{"formula": "Zr3Ag", "sg": "Pm-3m, cubic", "case": "-1.5% isotropic strain within the (001) plane", "xc": "MACE-MPA-0 (machine-learned potential)", "frequency of the lowest Γ-point optical mode (negative values denote imaginary frequencies) [1/cm]": 96.37}
{"formula": "AlSb", "expt.": "formation enthalpy -0.26 eV/atom (cubic, 298 K)", "xc": "DFT (r2SCAN)", "remark": "doubtful: it includes the strain energy of another functional's geometry", "ΔEf [eV per atom]": -0.26}
{"formula": "Sn4AsF4Cl", "sg": "Cm, monoclinic", "xc": "DFT (LDA)", "electron effective mass m* [m₀]": 0.61}
{"formula": "Ge2SiN4", "sg": "I-42d, tetragonal", "case": "uniaxially strained by -3% along [100]", "xc": "HSE06@PBE", "calculated minimum direct band gap [eV]": 3.988}
{"formula": "Zn4ZrP2Sb2", "sg": "P4/mmm", "xc": "DFT-PBEsol", "ΔEf [eV per atom]": -0.17}
{"formula": "ZrTi3Si2Ge2", "sg": "Pmm2", "case": "at 12 GPa", "xc": "DFT-PBE", "electronic density of states near the Fermi level (within about 0.2 eV) [states/eV per atom]": 0.544}
{"formula": "VNbN2", "sg": "P-6m2, hexagonal", "case": "+3% isotropic strain within the (11-20) plane", "xc": "PET-OMat-S (machine-learned potential)", "total energy per atom referenced to zero strain [meV/atom]": 30.03, "average in-plane stress (tensile positive) [GPa]": 15.62}
{"formula": "CuSnO2", "sg": "I4mm, tetragonal", "xc": "DFT (LDA)", "electronic density of states near the Fermi level (within about 0.2 eV) [states/eV per atom]": 0.524, "average band velocity magnitude at EF [10⁵ m/s]": 3.269}
{"formula": "Zn2AsBr", "sg": "R3m", "case": "+1.5% uniaxial strain along [11-20]", "xc": "DFT (LDA)", "unit cell dimension a [angstrom]": 4.040, "cell length c [angstrom]": 19.82, "ρ [g/cm³]": 5.022, "average nearest-neighbor distance ⟨dNN⟩ [angstrom]": 2.391, "shortest Zn–neighbor distance in the first coordination shell [angstrom]": 2.311, "distance from Zn to its farthest first-shell neighbor [angstrom]": 2.352}
{"formula": "ZnTe", "expt.": "volume 28.08 Å³/atom (diffraction)", "xc": "SevenNet-0 (machine-learned potential)", "atomic volume [Å³ per atom]": 29.6}
{"formula": "Ga-II", "sg": "I-43d, cubic", "case": "+1% isotropic strain within the (111) plane", "xc": "LAK", "electronic density of states near the Fermi level (within about 0.2 eV) [states/eV per atom]": 0.356}
{"formula": "Sn3GeSi2N8", "sg": "Pm, monoclinic", "case": "+1% isotropic strain within the (100) plane", "xc": "DFT-PBE", "unit cell dimension a [angstrom]": 8.314, "cell length b [angstrom]": 3.239, "cell length c [angstrom]": 8.477, "ρ [g/cm³]": 5.000, "average nearest-neighbor distance ⟨dNN⟩ [angstrom]": 1.857, "shortest Sn–neighbor distance in the first coordination shell [angstrom]": 1.988}
{"formula": "LaNdCuO4", "sg": "I4mm, tetragonal", "case": "uniaxially strained by -1.6% along [110]", "xc": "DFT-PBE", "remark": "doubtful", "electronic density of states near the Fermi level (within about 0.2 eV) [states/eV per atom]": 0.485, "near-EF spin polarization [%]": 82.85, "total energy per atom referenced to zero strain [meV/atom]": -9.488}
{"formula": "hexagonal CdTe", "sg": "P63mc, hexagonal", "case": "+1.6% isotropic strain within the (0001) plane", "xc": "WC", "total energy per atom referenced to zero strain [meV/atom]": 3.977, "average in-plane stress (tensile positive) [GPa]": 1.091}
{"formula": "S", "sg": "P3221, trigonal", "xc": "HSE06@PBE", "calculated minimum direct band gap [eV]": 3.092}
{"formula": "AuI2Cl", "sg": "Cmcm, orthorhombic", "case": "under an applied pressure of 1.5 GPa", "xc": "PET-OMAD-S (machine-learned potential)", "atomic volume [Å³ per atom]": 28.4}